Calculated properties

Al4 Cu1 Pt2 in No. 123 by OFR2 (remark: doubtful: it includes the strain energy of another functional's geometry) → energy of formation -0.77 eV per atom
ordered Cd0.5Zn0.5PbBi2 in No. 82 by DFT (PBEsol) (remark: without LO-TO splitting) → top optical phonon 162 cm⁻¹
AlBiS2 in C2/c by DFT (r2SCAN) → density of states within about 0.4 eV of the Fermi level 0.099 states/eV per atom
ordered Mg0.5Cd0.5SiSb2 in No. 82 by mBEEF → energy of formation -0.03 eV per atom
Hf2ZrN4 in C2/m by DFT (PBEsol) → shear modulus (Hill average) 123.3 GPa, Young's modulus (Hill average) 307.5 GPa, highest zone-centre vibration of the computed cell 742.0 cm⁻¹, energy of mixing from Hf3N4 and Zr3N4 in the C2/m structure 2.717 meV/atom, Poisson's ratio (Hill average) 0.247, longitudinal speed of sound in a polycrystal 6.338 km/s
La1 O2 in No. 12 by CAM-B3LYP → calculated band gap 8.83 eV
Au1 Ba1 Ir1 Ni1 in No. 160 by DFT-LDA → calculated band gap 0.00 eV
Au2CuSbS4 in I-42m by hybrid DFT (HSE06) → lowest optical phonon at the zone centre (negative if imaginary) -42.75 cm⁻¹
4H-zinc monosulfide, at 5 GPa by DFT-LDA → volume 17.5 Å³ per atom [measured: ZnS (4-layer polytype, P63mc) at ambient pressure: volume = 19.81 Å³/atom (diffraction)]
Mo2 Si1 in No. 140 by hybrid DFT (HSE06) → density of states within about 0.4 eV of the Fermi level 0.570 states/eV per atom
O1 Rb1 Tl1 in No. 160 by HSE12s+SOC (remark: doubtful) → hole mass (harmonic mean over directions) 2.483 m_e
ordered Mg0.5Zn0.25Cd0.25Te in No. 6 by hybrid DFT (HSE06) → calculated band gap 2.38 eV
anti-K2NiF4-type Ca4Bi2O, under +3% shear between [100] and [001] by DFT (r2SCAN) → calculated band gap 1.13 eV
TiSnSe4 in C2/m, -1.2% biaxial strain in the (100) plane by DFT-LDA (remark: without LO-TO splitting) → top optical phonon 277 cm⁻¹
La1 Pd2 Sb2 Zr1 in No. 164 by r2SCAN+SOC → energy of formation -1.02 eV per atom
C2 La3 in No. 164 by DFT (r2SCAN) → volume 25.9 Å³ per atom
orthorhombic copper metagermanate in No. 51, -0.5% uniaxial strain parallel to [010] by PBEsol+D3(BJ) (remark: not the ground state) → largest spin moment on one atom 0.579 μB
Au1 P1 S2 in No. 6 by PBEsol on HSE06 bands+SOC → electron mobility at 300 K (mean over directions) 120.8 cm²/(V s), hole mobility at 300 K (mean over directions) 18.52 cm²/(V s)
Ag3 S2 Se2 V1 in No. 35 by DFT (PBEsol) → bulk modulus 28 GPa
Sc3CoAl3Ge2 in P-62m, +1.5% biaxial strain in the (10-10) plane by SCAN+rVV10 → density of states within about 0.2 eV of the Fermi level 0.290 states/eV per atom, energy relative to the unstrained cell 4.856 meV/atom, mean in-plane stress, positive in tension 3.442 GPa
ordered Hg0.375Zn0.625S0.625Se0.375 in No. 156, +2.4% (0001) biaxial strain, out-of-plane dimension fixed by DFT (r2SCAN) → mean distance to the nearest neighbour 2.446 Å, shortest distance from Se to its first shell of neighbours 2.460 Å, longest distance from Se to its first shell of neighbours 2.662 Å
Cu1 S4 Sb1 Tl2 in No. 121 by DFT (PBEsol) (remark: doubtful: the cell is unstable against strain in DFT) → elastic constant C11 36.10 GPa, elastic constant C12 34.52 GPa, elastic constant C13 32.58 GPa, elastic constant C33 84.21 GPa, elastic constant C44 -21.48 GPa
ordered Ba0.75Ca0.25HN in No. 107 by DFT (r2SCAN) → energy of formation -0.73 eV per atom
Al5 N2 P1 Sb2 in No. 44 by DFT (PBEsol) → calculated band gap 0.00 eV
Ni1 Pd7 in No. 225 by hybrid DFT (HSE06) (remark: without LO-TO splitting) → top optical phonon 238 cm⁻¹
Mg2CdHgTe4 in I-4 by DFT (PBEsol) → energy of formation -0.54 eV per atom
ordered Sn0.5Si0.5SSe in No. 5 by DFT (r2SCAN) → hole mass (harmonic mean over directions) 0.792 m_e, shear modulus (Hill average) 12.83 GPa, Young's modulus (Hill average) 31.68 GPa, Poisson's ratio (Hill average) 0.235, longitudinal speed of sound in a polycrystal 3.159 km/s
Al1 C1 Mo1 in No. 129 by DFT (PBEsol) → lowest optical phonon at the zone centre (negative if imaginary) 56.75 cm⁻¹
S3 Se1 Te3 Y4 in No. 5 by TM → calculated band gap 1.50 eV
ordered GaMo0.5W0.5O4F in No. 115 by DFT (PBEsol) → volume 13.1 Å³ per atom
C4 Nb1 Si1 V2 in No. 156 by PET-OMAD-S (machine-learned potential) → energy of formation 0.11 eV per atom
ordered Hg0.5Zn0.5S0.75Se0.25 in No. 156 by hybrid DFT (HSE06) → calculated band gap 0.78 eV